compound & symmetry & system & functional & remark & result & experiment \\
\hline
orthorhombic Ni$_{3}$Co$_{3}$WTa & Amm2 & - & r²SCAN & - & theoretical bandgap energy 0.00 eV & - \\
(100)-oriented tetragonal Cu$_{3}$Pd surface & I4/mmm & 3.7 Å thick layer & r²SCAN+SOC & doubtful: the k-mesh, or the interpolation on it, may be too coarse & work function 4.89 eV & - \\
tetragonal ordered Ir$_{3}$In$_{0.5}$Al$_{0.5}$ & P4/mmm & substitutional Co impurity at the Ir site (next to 4 In and 8 Ir), sublattice concentration 1/24 & r²SCAN & - & average DOS within approximately ±0.4 eV of the Fermi level 0.919 states/eV per atom; spin polarization near the Fermi level -2.75 %; total spin magnetic moment of the cell 1.967 μ_B; maximum site-projected spin moment 1.881 μ_B & - \\
monoclinic Nb$_{2}$O$_{5}$ & C2/m & - & HSE06 & - & bulk elastic modulus 67 GPa & - \\
CaYTeSe & R3m & neutral N interstitial, 28-atom cell, from the pure elements & SevenNet-l3i5 (machine-learned potential) & - & energy of formation -1.88 eV & - \\
tetragonal ordered InAs$_{0.5}$Sb$_{0.5}$ & I$\bar{4}$2d & - & LDA & - & V/N 30.8 A^3/atom & - \\
(110)-oriented orthorhombic TaYO$_{4}$ surface & Pmn2$_{1}$ & 9.7 Å thick layer & r²SCAN+SOC & doubtful: the cells may differ in a second way, such as a distortion that only some of them made, so their differences needn't come from the stated change & theoretical minimum direct band gap 3.578 eV & bulk TaYO4 (C2/c): band gap = 5.0 eV (transmittance) \\
trigonal PdLiRbF$_{6}$ & P312 & - & HSE12s & - & theoretical widest gap in the density of states around E$_{F}$ 5.412 eV; theoretical ε(lowest unoccupied) − ε(highest occupied) 5.412 eV & - \\
rhombohedral Sc$_{7}$Cl$_{12}$ & R$\bar{3}$ & - & vdW-DF-cx & - & average DOS within approximately ±0.4 eV of the Fermi level 0.688 states/eV per atom & - \\
(11$\bar{2}$0)-oriented trigonal ordered In$_{0.75}$Al$_{0.25}$As$_{0.5}$Sb$_{0.5}$ surface & P3m1 & 10.9 Å thick layer & r²SCAN & - & mean nearest-neighbour (NN) spacing 2.628 Å; film thickness (nucleus to nucleus) 9.835 Å; shortest nearest-neighbor distance 2.395 Å & - \\
RuRh8 & - & (100) film, about 8 Å thick ({110} on the underlying cubic axes) & HSEsol & - & theoretical bandgap energy 0.00 eV & - \\
monoclinic Ag$_{3}$Na$_{2}$RbP$_{2}$ & C2/m & - & r²SCAN & - & theoretical bandgap energy 0.88 eV & - \\
ScAsTe & - & film with its surfaces parallel to the (010) planes, thickness ≈ 8 Å, indices referred to the ordered cell, P substituted for the outermost As & GGA-PBEsol & - & work function 4.37 eV & - \\
(10$\bar{1}$0)-oriented hexagonal InPd$_{2}$Ti surface & P6$_{3}$/mmc & 7.6 Å thick layer & r²SCAN & - & E$_{surf}$ 1.67 J/m2 & - \\
Ti5Te4 & I4/m & - & TM & - & average DOS within approximately ±0.4 eV of the Fermi level 0.893 states/eV per atom & - \\
NiAs-type TiSe & P6$_{3}$/mmc & substitutional Re impurity at the Ti site, sublattice concentration 1/18 & optB88-vdW & doubtful: it includes the strain energy of another functional's geometry & substitutional energy 3.57 eV & - \\
hexagonal CuPdSr$_{2}$As$_{2}$ & P$\bar{6}$m2 & neutral Cu-on-Pd antisite defect, 24-atom cell, chemical potentials of the pure elements & GGA-PBEsol & doubtful & energy of formation 0.46 eV & - \\
tetragonal SnPb$_{3}$Se$_{2}$Te$_{2}$ & P4mm & substitutional Sb impurity at the Sn site, sublattice concentration 1/4 & MACE-MPA-0 (machine-learned potential) & doubtful: it includes the strain energy of another functional's geometry & substitutional energy 0.64 eV & - \\
(11$\bar{2}$0)-oriented rhombohedral PdCo$_{5}$Fe surface & R3m & 3.8 Å thick layer & r²SCAN & - & theoretical bandgap energy 0.00 eV & - \\
tetragonal ZnCuPt$_{2}$ & P4/mmm & neutral Zn-on-Pt antisite defect, 32-atom supercell & r²SCAN & - & mean outward displacement of first-shell atoms from the defect site -0.016 Å; maximum host-atom displacement 0.085 Å & - \\
tetragonal Al$_{8}$Ge & I4/mmm & neutral Ge-on-Al antisite defect (next to 11 Al and 1 Ge), 27-atom supercell & SCAN+rVV10 & doubtful & average DOS within approximately ±0.4 eV of the Fermi level 0.418 states/eV per atom & - \\
Ti5V3Al2N6 & P3m1 & Hf substituting for Ti (site 3 of 5), 20% Hf & r²SCAN & - & average DOS within approximately ±0.4 eV of the Fermi level 0.504 states/eV per atom & - \\
Ru4GeSi3 & P4/mmm & Ga substituting for Ge, 1 in 4 & HSE06 & doubtful & substitutional energy -0.55 eV & - \\
orthorhombic Sn$_{2}$Ag$_{3}$Ni$_{3}$ & Pmm2 & - & r²SCAN & - & unit-cell parameter a 4.407 Å; lattice parameter b 5.633 Å; c-axis lattice parameter 5.055 Å & - \\